compound	symmetry	measured	method	result
CaGeO3	R-3c	CaGeO3 (Pnma): volume = 10.32 Å³/atom (diffraction)	DFT (r2SCAN)	V/N 10.4 A^3/atom
YAl2Ge2	P-3m1, No. 164	-	DFT (r2SCAN)	formation enthalpy -0.48 eV/atom